Formula, Symmetry, Case, Method, Result, experimental value
CaAlSiN3, Cc, with r2SCAN cell and atomic positions, G₀W₀@HSE06, computed least direct gap 5.95 eV, "CaAlSiN3 (Cmc21): optical gap 5.3 eV (powder, absorption edge, approximate, diffuse reflection)"
Cs3Sb2Br9, P-3m1, on the r2SCAN+rVV10 structure, QSGW, computed band gap 3.8 eV, band gap 2.36 eV (trigonal)
K2Mg(CO3)2, R-3m, -, r2SCAN+D4, isotropic shear modulus 27.7 GPa; isotropic Young's modulus 73.0 GPa; isotropic Poisson's ratio 0.317; elastic constant C11 185 GPa; elastic constant C12 56.7 GPa; elastic constant C13 33.3 GPa, -
Bi3(TeO6)(BO3), P63, -, HSE06+D3, lattice constant a 8.706 Å; lattice constant c 5.804 Å, "a = 8.751, c = 5.898 Å (293 K, diffraction)"
inverse spinel MgFe2O4, Imma, -, DFT (r2SCAN), spin moment of Fe 3.79 μB, "MgFe2O4 (spinel, Fd-3m): ordered moment 3.89 μB (for Fe, Fe3+ on tetrahedral A site, 14 mol% Mg on A sites, neutron diffraction)"
inverse spinel NiFe2O4, Imma, -, "PBEsol, at 300 K with vibrations, on the crystal relaxed again in that", volume 10 Å³ per atom, -
half-Heusler HfPdSn, -, -, LAK, formation energy -0.6 eV per atom, -
tetragonal SrMoO4, -, -, "PET-OMATPES (a learned potential that was trained on r2SCAN), at its own relaxed structure and not DFT's", formation energy -2.8 eV per atom, "formation enthalpy -1549 kJ/mol (298 K, Kubaschewski's thermochemical tables)"
A15 Nb3Al, Pm-3n, -, DFT (r2SCAN), cohesive energy 5.93 eV per atom, -
double perovskite Cs2NaFeCl6, -, r2SCAN+U+rVV10 relaxed structure, CAM-B3LYP, computed band gap 6.1 eV, band gap 2.07 eV
columbite-type MgNb2O6, -, -, B3LYP, lattice constant a 14.268 Å; lattice constant b 5.776 Å; lattice constant c 5.064 Å, "a = 14.188, b = 5.7, c = 5.033 Å (diffraction, on the paper's own axes)"
Ni3(BO3)2, Pnnm, -, B3LYP, spin moment of Ni 1.70 μB, -
MoF5, C2/m, -, r2SCAN-L, volume 15 Å³ per atom, volume 14.65 Å³/atom (diffraction)
TlAsSe2, P21/c, -, r2SCAN0, volume 29 Å³ per atom, "volume 27.29 Å³/atom (293 K, diffraction)"
weissbergite (TlSbS2), P-1, -, DFT (r2SCAN), volume 28 Å³ per atom, volume 26.66 Å³/atom (diffraction)
RbBO2, R-3c, -, r2SCAN+D3, computed band gap 4.7 eV, -